DFT results

Ca₆AuSb₂, thin (10-10)-oriented layer, ≈14-Å-thick layer with the outermost Ca substituted by Sr, indices in the ordered crystal's lattice basis / DFT (PBEsol) / mean distance to the nearest neighbour: 3.105 Å / height between the outermost atoms: 12.94 Å / distance from a replaced site to the nearest atom of the rest of the film: 3.163 Å
Hf₂Co₃Ge(10-10) surface in P6₃/mmc, thickness t = 12.9 Å / optPBE-vdW (remark: doubtful: it includes the strain energy of another functional's geometry) / surface energy: 2.48 J/m2
Sn₂Ge₃Si₇ in Pm, C substituting for Ge (site 2 of 3), site fraction 1/6 / PET-OMAD-S (machine-learned potential) / substitution energy: 1.55 eV
WReSSe₃ in Pmn2₁, two-dimensional crystal, 1 monolayer / HSE03+SOC / calculated band gap: 0.00 eV
Ca₄CdHg₃Ge₄ in I-42m / PET-OMat-S (machine-learned potential) / bulk modulus: 47 GPa
Li₃Nb₂VCo₃Al₃ in Cc / hybrid DFT (HSE06) / formation energy: -0.06 eV/atom
Y₃Au₂Zn(110) surface in P4/mmm, thickness t = 12.6 Å / WC (remark: doubtful: it includes the strain energy of another functional's geometry) / surface energy: 1.14 J/m2
Ba₂RuZnN in P4/mmm, F substituting for N, site fraction 1/6 / DFT (r2SCAN) / substitution energy: -2.46 eV
A15 Nb₃Pt in Pm-3n, Mg substituting for Pt, site fraction 1/8 / r²SCAN+SOC / density of states within about 0.4 eV of the Fermi level: 0.954 states/eV per atom
Au4Cu2Li2Zn in C2/m / DFT (PBEsol) / longitudinal speed of sound in a polycrystal: 3.518 km/s / transverse speed of sound in a polycrystal: 1.599 km/s / elastic Debye temperature: 220.2 K
SbAt3 in R-3, sheet, 2 layers / rVV10 / ionization potential: 5.78 eV
SrTiIr in P4/nmm, Mo substituting for Ti, site fraction 1/8 / OFR2 (remark: doubtful: it includes the strain energy of another functional's geometry) / substitution energy: 1.44 eV
RbScTe2 in P63/mmc, (11-20) surface, 6.4 Å film / DFT (r2SCAN) / surface energy: 0.42 J/m2
HfSb2 in Pnnm, (010) surface, 18.7 Å film / SG4 / work function: 4.67 eV
2H-WS₂, two-dimensional crystal, 2 ML / rev-vdW-DF2 / ionization potential: 5.55 eV [measured: WS2 (R3m): ionisation energy 5.74 eV (film, 1 layer)]
BaTiNiAs₂, thin (100)-oriented layer, about 12 Å thick, with zirconium in place of the outermost titanium / DFT (PBEsol) / calculated band gap: 0.00 eV
SrSiS₃ in Pm-3m / DFT (r2SCAN) / lattice constant a: 4.654 Å / density: 3.490 g/cm³ / mean distance to the nearest neighbour: 2.520 Å / mean distance from S to its 2 nearest neighbours: 2.327 Å
rock-salt ZrC in Fm-3m, Rh substituting for Zr, site fraction 1/16 / MACE-MPA-0 (machine-learned potential) / substitution energy: 4.47 eV
Co6CuAu11In12 in P31m / hybrid DFT (HSE06) (remark: doubtful: the run may have ended in a false, metastable or unconverged electronic or spin state) / spin polarisation near the Fermi level: -17.23 %
La₄SbTe₂Se in P2/m / r²SCAN+SOC / density of states within about 0.4 eV of the Fermi level: 0.556 states/eV per atom
ZrAl2Si in I4/mmm, (100) surface, 3.8 Å film / DFT (PBEsol) / density of states within about 0.2 eV of the Fermi level: 0.962 states/eV per atom
Sc₂Mn₂CSi₂ in I4/mmm, Nb substituting for Sc, site fraction 1/10 / DFT (PBEsol) / substitution energy: 0.45 eV
SnPtS₃Se in Cm, two-dimensional crystal, 2 ML / HSE06+D3(BJ) / calculated smallest direct gap: 2.167 eV
Ge₇S₂SeTe₄ in Cm, neutral S-on-Ge antisite defect (site 7 of 7), 42-atom cell, chemical potentials of the pure elements / DFT (r2SCAN) (remark: doubtful: it includes the strain energy of another functional's geometry) / formation energy: 0.92 eV
TaIrRh in P6₃/mmc, neutral Ir-on-Ta antisite defect, 36-atom host supercell / r²SCAN+SOC / density of states within about 0.4 eV of the Fermi level: 0.723 states/eV per atom
La₆GaSn₂, thin (10-10)-oriented layer, ≈7-Å-thick layer with the outermost La substituted by Ce, indices in the ordered crystal's lattice basis / DFT (r2SCAN) / calculated band gap: 0.00 eV
Ir₃PtNi₄Si₈ in Pm / DFT (PBEsol) / density of states within about 0.4 eV of the Fermi level: 0.253 states/eV per atom
Na3AuCo4O8 in Imm2 / DFT (r2SCAN) (remark: doubtful) / hole mass (harmonic mean over directions): 4.133 m_e
Y₄Zn₃Ga in R-3m, neutral missing Zn atom (14-fold site), 32-atom cell, chemical potentials of the pure elements / hybrid DFT (HSE06) (remark: doubtful: it includes the strain energy of another functional's geometry) / formation energy: 1.14 eV
MgCdZn₂Te₄ in I-4, neutral Cd-on-Zn antisite defect (site 1 of 2), 40-atom host supercell / DFT (r2SCAN) / calculated widest gap near the Fermi level: 1.885 eV / calculated gap between filled and empty levels: 1.885 eV
CdSnZnO₃ in P2₁/m, Cu substituting for Zn, site fraction 1/4 / M05-2X / calculated widest gap near the Fermi level: 4.633 eV / calculated gap between filled and empty levels: 4.633 eV / net spin moment of the cell: 1 μB / largest spin moment on one atom: 0.807 μB
InGa₂P₃ in C2/m / hybrid DFT (HSE06) / calculated band gap: 1.23 eV